DFT results

When hexagonal B4YZr in P6/mmm, hexagonal is calculated with r2SCAN+SOC, the density of states within about 0.4 eV of the Fermi level is 0.222 states/eV per atom.

When a (10-11)-cut slab of Cr6Ta7 (about 8 Å thick, with Co for the outermost Cr) is calculated with r2SCAN (remark: doubtful), the density of states within about 0.2 eV of the Fermi level is 0.996 states/eV per atom, the spin polarisation near the Fermi level is -5.64 % and the largest spin moment on one atom is 1.471 μB.

When the (11-20) surface of hexagonal AuC2Li in P-6m2, hexagonal (16.9 Å film) is calculated with HSE06, the electron affinity is 4.65 eV.

We ran r2SCAN+rVV10 on orthorhombic MoS2Se2Ta in Pmc21, orthorhombic and found that its volume is 20.3 Å³ per atom.

When the (010) surface of orthorhombic BiHfTi in Pnma, orthorhombic (7.6 Å film) is calculated with r2SCAN+SOC (remark: doubtful: it includes the strain energy of another functional's geometry), the surface energy is 1.56 J/m².

When a neutral oxygen vacancy defect (v_{O}) in monoclinic N5O2Zr5 in C2/m, monoclinic (36-atom cell, from the pure elements) is calculated with r2SCAN, the formation energy is 6.36 eV.

We ran HSE06 on substitutional zinc on the aluminum site (Zn_{Al}) (site 1 of 3) in rhombohedral Al3Ga2N5 in R3m, rhombohedral (1 in 21) and found that its calculated widest gap near the Fermi level is 3.985 eV and its calculated gap between filled and empty levels is 0.000 eV. Experiment gives Al3Ga2N5 (alloy, P63mc) a band gap of 5.0 eV (film, 10 K, band-edge photoluminescence peak).

When the (010) surface of monoclinic CdMgS2 in Cm, monoclinic (4.1 Å film) is calculated with LDA, the calculated smallest direct gap is 2.925 eV.

We ran HSE06 on Cd2Ta2O7 in C2/m and found that its onset of strong absorption (10 per μm) is 5.566 eV, its reflectance at 589 nm is 9.588 %, its refractive index at 589 nm is 1.897, its extinction coefficient at 589 nm is 0.000, its refractive index at 193 nm is 2.396 and its extinction coefficient at 193 nm is 0.519.

When TiSnS4 in P2221 is calculated with PBEsol+SOC, the calculated widest gap near the Fermi level is 1.496 eV and the calculated gap between filled and empty levels is 1.496 eV.

When tetragonal Cu3FeZr4 in P4/mmm, tetragonal is calculated with HSE06 (remark: doubtful: it includes the strain energy of another functional's geometry), the formation energy is -0.04 eV per atom.

We ran PBEsol on a neutral silicon vacancy defect (v_{Si}) (5-fold site) in tetragonal AlCa2Rh4Si3 in P-4m2, tetragonal (40-atom cell, from the pure elements) (remark: doubtful) and found that its formation energy is 3.40 eV.